1. In<sub>2</sub>CS in P3m1, #156, (11-20) facet, t<sub>film</sub> = 7.6 Å: DFT-PBEsol computed E<sub>gap</sub> 0.51 eV
2. Sn<sub>2</sub>SO<sub>3</sub> in R-3m, #166, neutral Sn self-interstitial (Sn<sub>i</sub>), 24 atoms per supercell: HSE06@PBE computed max. energy gap near E<sub>F</sub> 1.291 eV, computed E<sub>gap</sub> (HOMO-LUMO) 1.291 eV
3. low cristobalite (silicon(IV) oxide), neutral O vacancy (VO), supercell of 24 atoms, under silicon-rich conditions: rVV10 (remark: doubtful: it includes the strain energy of another functional's geometry) defect formation enthalpy ΔH<sub>f</sub> 0.91 eV
4. MgZn<sub>4</sub>O<sub>5</sub> in Imm2, #44: DFT-PBEsol bulk modulus B<sub>0</sub> 139 GPa
5. TiAl<sub>5</sub> in P-62m, #189: EAM (force field) cell volume per atom 16.9 Å³/atom
6. CuPt-ordered Ga2AsSb in R3m, (11-20) surface, 8.3 Å film: PET-OMat-S (machine-learned potential) surface energy σ 0.43 J/m2
7. Cd2SbPS6, neutral S vacancy (3-fold site) in a sheet, 30-atom cell: hybrid DFT (HSE06) (remark: doubtful) ionization energy 6.60 eV
8. CoNi<sub>3</sub>Al<sub>4</sub> in Fmmm, #69, Cd on the Al site (CdAl) (site 1 of 3), 12.5% Cd substitution: DFT-PBE DOS within ~0.4 eV of E<sub>F</sub> 0.540 states/eV per atom, spin polarization near E<sub>F</sub> -8.84 %, largest on-site spin moment 0.561 μ_B
9. stannic sulfide (SnS<sub>2</sub>) in Fd-3m, #227, (0 0 1) facet, t<sub>film</sub> = 13.2 Å: PW91 ionization energy 6.05 eV [measured: SnS2 (2H polytype, hexagonal layered, P-3m1): ionisation energy 6.44 eV (single crystal, (001) face, 300 K, XPS valence band and secondary electron cut-off)]
10. In2AlPAs2 in Cm, (010) surface, 8.4 Å film: PBE+D3(BJ) (remark: doubtful: it includes the strain energy of another functional's geometry) surface energy σ 0.77 J/m2
11. InAlSb<sub>2</sub> in P3m1, #156, (11-20) facet, t<sub>film</sub> = 6.7 Å: WC (remark: doubtful: it includes the strain energy of another functional's geometry) surface energy σ 0.48 J/m2
12. In3P2As in P3m1, neutral As vacancy, 24-atom cell, from the pure elements: DFT-PBEsol (remark: doubtful) defect formation enthalpy ΔH<sub>f</sub> 2.29 eV
13. Hf<sub>2</sub>Zr<sub>2</sub>Si<sub>4</sub>Se<sub>3</sub>S in Cm, #8, As on the Si site (AsSi), 1-in-16 replacement: PET-OMat-S (machine-learned potential) ΔE<sub>sub</sub> 0.02 eV
14. Ni<sub>2</sub>Cu<sub>3</sub> in R-3m, #166, Pt on the Ni site (PtNi), 25% Pt substitution: DFT (LDA) (remark: doubtful) net μ<sub>spin</sub> per cell 0.003 μ_B, largest on-site spin moment 0.002 μ_B
15. platinum ditelluride (PtTe<sub>2</sub>) in P-3m1, #164, (10-10) facet, t<sub>film</sub> = 7.0 Å: DFT-PBEsol surface energy σ 0.54 J/m2
16. Ge2STe in Pm, neutral Ge-on-Te antisite, 32-atom cell, from the pure elements: DFT-PBE (remark: doubtful: it includes the strain energy of another functional's geometry) defect formation enthalpy ΔH<sub>f</sub> 0.81 eV
17. ZrTiSi<sub>4</sub> in P2<sub>1</sub>/m, #11: PET-MAD-S 1.6 (machine-learned potential) cell volume per atom 15.4 Å³/atom
18. Hf<sub>2</sub>AlRu<sub>3</sub> in P-3m1, #164: DFT-PBE cell volume per atom 15.9 Å³/atom
19. Mg<sub>3</sub>I<sub>5</sub>Cl in P31m, #157: rev-vdW-DF2 cell volume per atom 32.7 Å³/atom
20. WMoS<sub>2</sub>Se<sub>2</sub> in Pm, #6, sheet, layer count 1: DFT (LDA) (remark: doubtful) m<sub>h</sub>* (harmonic average over directions) 0.523 m_e
21. L21 ScCu<sub>2</sub>In, (1 1 0) facet, t<sub>film</sub> = 9.1 Å: DFT (r2SCAN) electron work function 4.11 eV
22. YOCl in P4/nmm, (101) surface, 6.6 Å film: DFT (LDA) ionization energy 6.70 eV
23. β-bismuth(I) iodide, Te on the I site (TeI) (site 2 of 2), 1-in-12 replacement: r²SCAN+D3(BJ) ΔE<sub>sub</sub> 1.20 eV
24. RuIr in P-3m1, (10-10) surface, 7.0 Å film: DFT-PBEsol electron work function 5.25 eV
25. Ta<sub>2</sub>VN<sub>3</sub> in P-6, #174: DFT (r2SCAN) lattice parameter along the a axis 5.114 Å, cell parameter along the c axis 2.839 Å, crystal density 11.75 g cm⁻³, average nearest-neighbor distance ⟨d<sub>NN</sub>⟩ 2.053 Å, average distance from V to its 6 nearest neighbors 2.097 Å
26. SnSiO4 in C2221: hybrid DFT (HSE06) computed E<sub>g</sub>^dir 4.814 eV
27. K<sub>2</sub>MgZnF<sub>6</sub> in Fm-3m, #225: DFT (r2SCAN) electron effective mass m* 0.54 m_e
28. orthorhombic PtSi in Pnma, (001) surface, 11.8 Å film: optB86b-vdW DOS within ~0.2 eV of E<sub>F</sub> 0.278 states/eV per atom
29. rubidium hydride (RbH) in I4/mmm, #139, neutral Rb vacancy (VRb), 32-atom supercell at -2% (001) epitaxial strain: DFT-PBEsol average outward relaxation of the first-neighbor shell around the defect 0.188 Å, maximum host-atom displacement 0.225 Å
30. CoRu in Cmcm, #63, (0 0 1) facet, t<sub>film</sub> = 11.7 Å: DFT (LDA) computed E<sub>gap</sub> 0.00 eV
31. Hf<sub>4</sub>CN<sub>2</sub> in I-4m2, #119, (1 0 0) facet, t<sub>film</sub> = 9.0 Å: DFT-PBE electron work function 2.96 eV
32. Cs₄HFI₂ in Cmmm, Cl substituting for F (Cl_F), on 1 of 4 sublattice sites: PBE+D3(BJ) computed max. energy gap near E<sub>F</sub> 2.922 eV, computed E<sub>gap</sub> (HOMO-LUMO) 2.922 eV